DFT results

Formula; Symmetry; Case; Functional; Remark; Result; experiment
AuMgSb; F-43m; (110) face, t_film = 9.1 Å; v2-sregTM; -; work function 4.0 eV; -
MnScSi; -; slab cut parallel to the (100) plane, thickness t ≈ 8 Å (ordered-cell indices); GGA-PBEsol; -; "density of states within about 0.2 eV of the Fermi level 1.014 states/eV per atom; spin polarisation near the Fermi level -11.97 %; largest spin moment on one atom 2.544 μB"; -
S2SnTe2Zr; Pm; isolated sheet, 5-layer; r2SCAN meta-GGA; doubtful; work function 5.6 eV; -
SrMg6Al2; P4/mmm; neutral Sr-on-Mg antisite (site 1 of 3), 72-atom cell, from the pure elements; r2SCAN meta-GGA; -; formation energy 0.9 eV; -
IrBiSb; P21/c; (100) surface, 6.1 Å film; r2SCAN meta-GGA; -; "mean distance to the nearest neighbour 2.596 Å; distance between the film's outermost nuclei 4.155 Å; shortest distance between two atoms 2.551 Å"; -
Ba2S; P4/nmm; P_{S} defect, 1/8 substitution; r2SCAN meta-GGA; -; "lattice constant a 4.576 Å; lattice constant c 12.86 Å; mean distance from the doped site to its 6 nearest neighbours 3.183 Å; change in volume per atom 1.361 %"; -
FeGaV2; Ama2; neutral vanadium-on-gallium antisite, 32-atom simulation cell; r2SCAN meta-GGA; -; "mean outward shift of the defect site's first shell of neighbours -0.009 Å; largest shift of a host atom 0.042 Å"; -
F6MgPb; R-3; -; HSE06 hybrid DFT; -; volume 15 Å³ per atom; volume = 13.88 Å³/atom (diffraction)
Ga3In2NiY3; P31m; Zn_{Ga} defect, 1/9 substitution; r2SCAN+SOC; doubtful: it includes the strain energy of another functional's geometry; substitution energy 0.3 eV; -
BaGePdSi2; I4mm; In_{Ge} defect, 1/5 substitution; HSE06 hybrid DFT; doubtful: it includes the strain energy of another functional's geometry; substitution energy 0.2 eV; -
AlS3Si; P-31m; -; r2SCAN meta-GGA; -; electron effective mass 0.44 electron masses; -
CaRuY2; -; slab cut parallel to the (110) plane, thickness: approx. 10 Å, indexing: ordered cell, substitution: Sr for outermost Ca; r2SCAN meta-GGA; -; density of states within about 0.2 eV of the Fermi level 0.928 states/eV per atom; -
ordered In0.5Al0.5P0.5Sb0.5; P3m1; Bi_{Sb} defect, 5.56% Bi-doped; MS-B86bl; -; density of states within about 0.4 eV of the Fermi level 0.083 states/eV per atom; -
Ga2MoTi3; P4/mmm; In_{Ga} defect, 1/8 substitution; r2SCAN meta-GGA; -; density of states within about 0.4 eV of the Fermi level 0.648 states/eV per atom; -
ordered Ge0.5Si0.5C; Ama2; (100) face, t_film = 5.3 Å; r2SCAN meta-GGA; -; surface energy 0.5 J/m²; -
MgCd2SSe2; P3m1; (11-20) surface, 9.7 Å film; GGA-PBEsol; -; "mean distance to the nearest neighbour 2.614 Å; distance between the film's outermost nuclei 8.098 Å; shortest distance between two atoms 2.439 Å"; -
Ca3LaSr2Te6; C2/m; Ba_{Sr} defect, 1/6 substitution; HSE06 hybrid DFT; -; density of states within about 0.4 eV of the Fermi level 0.223 states/eV per atom; -
InSn3Bi; P21/m; (010) surface, 6.0 Å film; r2SCAN meta-GGA; doubtful: it includes the strain energy of another functional's geometry; surface energy 0.3 J/m²; -
rhombohedral Ba2BiO6Ta; -; Ir_{Ta} defect, 1/4 substitution; HSE06 hybrid DFT; doubtful; computed widest gap near the Fermi level 1.299 eV; Ba2BiO6Ta (R-3): band gap = 3.2 eV (film, 40 nm, optical absorption)
Pd4VW; P4/mmm; (110) face, t_film = 7.7 Å; HSE06 hybrid DFT; -; computed band gap 0.0 eV; -
rutile tin dioxide; -; Se_{O} defect, 1/16 substitution; HSE06 hybrid DFT; -; "computed widest gap near the Fermi level 1.544 eV; computed gap between filled and empty levels 1.544 eV"; undoped SnO2 (rutile, P42/mnm): band gap = 3.8 eV (powder, UV-vis-NIR diffuse reflectance)
manganese(II) nitride; P4/mmm; -; HSEsol; -; largest spin moment on one atom 3.816 μB; Mn3N2 (I4/mmm): ordered moment = 3.4 μB (for Mn, 11 K, neutron powder diffraction)
Co3Ni2Pt; -; slab cut parallel to the (100) plane, thickness: approx. 11 Å, indexing: ordered cell, substitution: Fe for outermost Ni; r2SCAN meta-GGA; -; magnetic moment 1.5 μB per atom; -
BeCd2S4Zn; R3m; (11-20) face, t_film = 7.7 Å; PET-OMat-S (machine-learned potential); -; surface energy 0.2 J/m²; -
BiSe2Ti; P-6m2; (11-20) face, t_film = 3.5 Å; SevenNet-l3i5 (machine-learned potential); -; surface energy 0.5 J/m²; -
AgBiMg; F-43m; (110) face, t_film = 11.7 Å; DFT-LDA; doubtful: it includes the strain energy of another functional's geometry; surface energy 0.7 J/m²; -
Ir3RuSi4Y2; P-4m2; -; GGA-PBEsol; -; density of states within about 0.4 eV of the Fermi level 0.501 states/eV per atom; -
RhRuTi2; Fm-3m; neutral V_{Ru} defect, 32-atom simulation cell; GGA-PBEsol; -; density of states within about 0.4 eV of the Fermi level 0.918 states/eV per atom; -
Al4Ir3Pt; P4/mmm; neutral H_{i} defect, 32-atom simulation cell; r2SCAN meta-GGA; -; largest shift of a host atom 0.199 Å; -
AgHfSc; -; slab cut parallel to the (001) plane, ~12 Å slab cut parallel to the {001} planes of the tetragonal parent structure; optB86b-vdW; -; density of states within about 0.2 eV of the Fermi level 1.694 states/eV per atom; -
YIrZn4; F-43m; neutral Ir-on-Zn antisite, 24-atom cell; HSE06 hybrid DFT; -; "computed widest gap near the Fermi level 0.728 eV; computed gap between filled and empty levels 0.000 eV"; -
Ag4Cu; -; slab cut parallel to the (001) plane, ~11 Å slab cut parallel to {103} of the tetragonal parent structure, with Au occupying the outermost Ag sites; r2SCAN meta-GGA; -; work function 4.8 eV; -